Computed values

Within LDA, Pd1 Pt1 Zn1 Zr1 in F4̄3m, no. 216 is found to have a formation energy of -0.77 eV/atom. Al2 Cd2 S2 Se3 in P3̄m1, no. 164 was studied in HSE06+D3 (remark: without LO-TO splitting), where its highest zone-center phonon equals 574 cm-1. Within r²SCAN, Mo10 Nb1 Ta1 in C2/m, no. 12 is found to have a mean distance from Nb to its 8 nearest neighbours of 2.757 Å and a mean distance from Ta to its 8 nearest neighbours of 2.760 Å. Be2 S1 Se2 Zn1 in Cmc2₁, no. 36 was studied in GGA-PBEsol, where its volume equals 17.5 Å³/atom. Within r²SCAN, Co1 Fe1 Nb10 in I4/mmm, no. 139 is found to have a density of 8.531 g/cm³, a mean distance to the nearest neighbour of 2.782 Å, a lattice constant a of 4.600 Å, a lattice constant c of 19.20 Å, a mean distance from Fe to its 8 nearest neighbours of 2.736 Å and a mean distance from Co to its 8 nearest neighbours of 2.736 Å. In experiments on Zn2V2O7 (C2/c), the static permittivity is 9.67 (polycrystal, microwave dielectric measurement). α-Zn2V2O7 in C2/c was studied in r²SCAN, where its static dielectric constant equals 9.4. Within rev-vdW-DF2, InAl3P3Sb in P3m1 is found to have a transverse speed of sound in a polycrystal of 3.195 km/s and an elastic Debye temperature of 365.4 K. Within HISS, Cu1 Ga2 Ir2 Ti2 V1 in P4̄m2, no. 115 is found to have a calculated band gap of 0.00 eV.